In experiments on LaNiO2 (P4/mmm), a = 3.958, c = 3.363 Å (infinite-layer tetragonal, 300 K, powder XRD). According to rVV10, infinite-layer LaNiO2 has a unit cell dimension a of 3.994 Å and a lattice parameter c of 3.400 Å.
In the lab, Hg3AsS4Cl (P63mc) shows a = 7.451, c = 9.003 Å (hexagonal). At the rev-vdW-DF2 level, Hg3AsS4Cl (P63mc) shows a unit cell dimension a of 7.537 Å and a lattice parameter c of 8.968 Å.